1. cubic Laves phase HfZn2: r2SCAN DOS within ~0.2 eV of EF 1.082 states/eV per atom
2. VCrCl6, 2D slab, +1% in-plane uniaxial strain perpendicular to the shortest lattice vector: PBE net spin moment 0.62 Bohr magnetons per atom
3. CrCl3, sheet: LDA calculated bandgap 1.69 eV
4. CuPt-ordered GaAlAs2 (space group R3m), -3% uniaxial strain along [0001]: PBEsol average volume per atom 22.6 Å^3/atom
5. PdCo3 (space group R-3m), (0001) plane strained biaxially by -2.25%, remaining dimensions unchanged: PBE DOS within ~0.2 eV of EF 1.108 states/eV per atom, mean Fermi speed 3.009 10⁵ m/s, spin polarization near EF -70.26 %, largest single-site spin moment (m_max) 1.736 μB, total energy per atom referenced to zero strain 19.46 meV/atom, mean in-plane stress σ∥ (positive = tensile) -12.29 GPa
6. CaMnPt6Al3 (space group P63/mmc): PBE formation energy -0.75 eV/atom
7. ScGe2SbTe5 (space group P3m1), ε_biax = -1.5% in the (0001) plane: LDA hole effective mass mh* harmonically averaged over directions 0.125 mₑ
8. Ga2TeSe (space group P3m1), -1.2% biaxial strain in the (0001) plane: HSE06@PBE calculated bandgap 0.96 eV [lab value: GaTe0.5Se0.5 (alloy, monoclinic, C2/m): band gap 1.8 eV (nanostructure, photoluminescence)]